{"compound": "half-Heusler CoSnTa", "method": "r²SCAN", "lattice constant a [Å]": 5.922, "observed": "a = 5.94 Å"}
{"compound": "Mo10Nb3Ta2Ti", "space_group": "Amm2, No. 38", "method": "MACE-MPA-0 (machine-learned potential)", "transverse speed of sound in a polycrystal [km/s]": 2.767, "elastic Debye temperature [K]": 364.8}
{"compound": "TaNiGa", "space_group": "P31m", "system": "Ge substituting for Ga, 1 in 9", "method": "r²SCAN+SOC", "substitution energy [eV]": 0.31}
{"compound": "MgCd4SeTe4", "space_group": "Cm", "system": "(010) surface, 9.1 Å film", "method": "r²SCAN", "surface energy [J/m2]": 0.29}
{"compound": "TiMo3S6Te2", "space_group": "P1", "system": "neutral Mo vacancy (site 3 of 3), 24-atom cell", "method": "r²SCAN", "remark": "doubtful: the cell, or its vacuum, may be too small for this result", "density of states within about 0.4 eV of the Fermi level [states/eV per atom]": 0.519}
{"compound": "Pb3S4Se2Sn3", "space_group": "P-1, No. 2", "system": "Ga_Sn (next to 3 S and 3 Se), on 1 of 9 sublattice sites", "method": "HSE06", "remark": "doubtful: it includes the strain energy of another functional's geometry", "substitution energy [eV]": 0.41}
{"compound": "Br5PRb2", "space_group": "I4mm, No. 107", "system": "(100)-oriented surface, thickness t = 11.6 Å", "method": "PBEsol", "calculated band gap [eV]": 2.26}
{"compound": "FeBi2HfO6", "space_group": "P21/c", "system": "(010) surface, 12.0 Å film", "method": "r²SCAN", "surface energy [J/m2]": 0.79}